At the PBE level, W₃O₈ [#65] shows a mean atomic volume of 12 Å³ per atom.
At the MACE-MPA-0 (machine-learned potential) level, TiAl3C3 [P63/mmc] (+2% biaxial strain in the (0001) plane) shows a mean atomic volume of 11 Å³ per atom.
At the SevenNet-l3i5 (machine-learned potential) level, SnCSi₂S₈ [#156] shows a mean atomic volume of 46 Å³ per atom.
According to PBEsol, Cd4SSe2Te [Pm] (-2% biaxial strain in the (001) plane) has a mean atomic volume of 28 Å³ per atom.
According to PET-OMat-S (machine-learned potential), Ti₄HfN₅ [#87] (-1.6% [100] uniaxial strain) has a mean atomic volume of 10 Å³ per atom.
According to PET-OMat-S (machine-learned potential), MnFeCo2Ni4 [Pmm2] (-0.5% biaxial strain in the (010) plane) has a mean atomic volume of 11 Å³ per atom.
According to PET-OMAD-S (machine-learned potential), Ta₂YLaO₈ [#3] (-0.5% [010] uniaxial strain) has a mean atomic volume of 13 Å³ per atom.
According to GFN1-xTB (tight binding), Ge2Si3 [R3m] (+1% biaxial strain in the (0001) plane) has a mean atomic volume of 23 Å³ per atom.
At the PBE level, SiO₂ (silicon dioxide) [#19] (+0.75% isotropic strain within the (100) plane) shows a mean atomic volume of 16 Å³ per atom. Measurements on unstrained SiO2 (P212121) find a volume of 15.57 Å³/atom (diffraction).
At the rigid-ion Morse (force field) level, Zr₂SrBaO₆ [#225] (-0.8% isotropic strain within the (001) plane) shows a mean atomic volume of 14 Å³ per atom.
According to PET-OMAD-S (machine-learned potential), GeScSbSe4 [I-4m2] has a mean atomic volume of 24 Å³ per atom.
According to PW91, InTe [Pnnm] (remark: doubtful: it relaxed to a cell whose proportions differ from the given one's by over 8%) has a mean atomic volume of 34 Å³ per atom. Experiment gives InTe (Fm-3m) a volume of 29.22 Å³/atom (diffraction).
According to SCAN, In₂Sr [#191] has a mean atomic volume of 31 Å³ per atom.
At the PBE+U level, GdLiRb₂Cl₆ [#225] shows a mean atomic volume of 29 Å³ per atom.
According to PBE, Al₄Ni₁₅Cr [#123] has a mean atomic volume of 11 Å³ per atom.
At the MACE-MPA-0 (machine-learned potential) level, TiSiO₄ (titanium orthosilicate) [#5] shows a mean atomic volume of 18 Å³ per atom.
At the MACE-MPA-0 (machine-learned potential) level, Zn₃Ge₂ [#127] shows a mean atomic volume of 18 Å³ per atom.
At the PBE+D3(BJ) level, TaSbCl [P3m1] shows a mean atomic volume of 21 Å³ per atom.
According to PBE+D3(BJ), PtVS₄ [#10] has a mean atomic volume of 17 Å³ per atom.
At the PBE level, FeWTa₂B₃ [#63] shows a mean atomic volume of 11 Å³ per atom.
According to PET-OMAD-S (machine-learned potential), MgZnSe2 [R3m] has a mean atomic volume of 24 Å³ per atom.
According to PET-MAD-S 1.6 (machine-learned potential), CuZrSi₂ [#129] (-1% isotropic strain within the (001) plane) has a mean atomic volume of 15 Å³ per atom.
At the PET-OMat-S (machine-learned potential) level, Sn₃Ag₂Au₃Pd₄ [#164] (+1.2% isotropic strain within the (11-20) plane) shows a mean atomic volume of 18 Å³ per atom.
According to r²SCAN+rVV10, SnSiC₂ [#187] has a mean atomic volume of 17 Å³ per atom.
According to LAK, MoZrCN [#160] has a mean atomic volume of 12 Å³ per atom.
According to PET-OMAD-S+D3(BJ) (machine-learned potential), YScO₃ (yttrium orthoscandate) [#10] (+0.5% isotropic strain within the (001) plane) has a mean atomic volume of 12 Å³ per atom.
According to PBE, pretulite (scandium orthophosphate) has a mean atomic volume of 11 Å³ per atom. Experiment gives ScPO4 (I41/amd) a volume of 10.50 Å³/atom (diffraction).
According to PBE+U, Rh₂₀GdCa₃Sb₆ [#160] has a mean atomic volume of 18 Å³ per atom.
At the PET-MAD-S 1.6+D3(BJ) (machine-learned potential) level, Na2TaNbO6 [Fm-3m] (at 12 GPa) shows a mean atomic volume of 12 Å³ per atom.
According to PET-OMat-S (machine-learned potential), C15 Al₂Sc (6 GPa) has a mean atomic volume of 17 Å³ per atom.
At the PBEsol level, Ni₂Ge (dinickel germanide) [#194] (+2% [0001] uniaxial strain) shows a mean atomic volume of 12 Å³ per atom.
According to PBE, RbAu (rubidium auride) [#221] has a mean atomic volume of 37 Å³ per atom. As measured, RbAu (Pm-3m) has a volume of 34.64 Å³/atom (diffraction).